First-principles data

crystal & space group & case & functional & remark & result & observed \\
\hline
TaRu5 & C2/c & neutral Ru-on-Ta antisite, 36-atom cell & r2SCAN+SOC & - & density of states N(E) averaged over approximately E$_{F}$ ± 0.4 eV 0.963 states/eV per atom & - \\
tetragonal Nb$_{8}$Au (110) surface & I4/mmm & 6.8 Å thick film & r2SCAN+SOC & doubtful: it includes the strain energy of another functional's geometry & surface energy γ 2.7 J/m^2 & - \\
hexagonal Ti$_{2}$In (11$\bar{2}$0) surface & P6$_{3}$/mmc & 4.7 Å thick film & r2SCAN & - & calculated band gap 0.0 eV & - \\
tetragonal Cs$_{2}$OsO$_{2}$Cl$_{4}$ & I4/mmm & sulfur at the chlorine position, 25% S doping & r2SCAN & - & net spin magnetic moment per cell 1 μ_B; maximum site-projected spin moment 0.400 μ_B & - \\
In4HgTe3 & P2/c & neutral In vacancy (next to 1 Hg and 5 Te), 32-atom cell & PBEsol & - & density of states N(E) averaged over approximately E$_{F}$ ± 0.4 eV 0.378 states/eV per atom & - \\
B-V$_{2}$O$_{5}$ & - & chlorine at the oxygen position (site 1 of 3), 5% Cl doping & PBEsol & - & a-axis lattice constant 12.15 angstrom; length of lattice vector b 4.650 angstrom; cell length c 5.367 angstrom; mean dopant-site bond length (CN = 2) 2.287 angstrom; lattice volume change on a per-atom basis 4.488 % & - \\
L12 AuCu$_{3}$ & - & iron at the copper position, 1 out of 24 & PBEsol & - & energy of substitution 0.8 eV & - \\
trigonal Ta$_{2}$CN & P$\bar{3}$m1 & fluorine at the nitrogen position, 1 out of 8 & PET-MAD-S 1.6 (machine-learned potential) & - & energy of substitution -0.2 eV & - \\
monoclinic YNbO$_{4}$ & P2/c & - & r2SCAN+D3(BJ) & - & atomic volume 12 A^3/atom & YNbO4 (C2/c): volume = 12.36 Å³/atom (diffraction) \\
tetragonal LaYInGa (110) surface & P4mm & 5.2 Å thick film & r2SCAN & - & workfunction 3.0 eV & - \\
trigonal MnNi$_{3}$Ga$_{2}$ & P$\bar{3}$m1 & - & PBEsol & - & density of states N(E) averaged over approximately E$_{F}$ ± 0.2 eV 0.591 states/eV per atom; spin polarisation of the electronic states near the Fermi level -26.20 %; maximum site-projected spin moment 3.271 μ_B & - \\
orthorhombic PtSi & Pnma & cadmium at the silicon position, 1 out of 16 & r2SCAN & - & density of states N(E) averaged over approximately E$_{F}$ ± 0.4 eV 0.221 states/eV per atom & - \\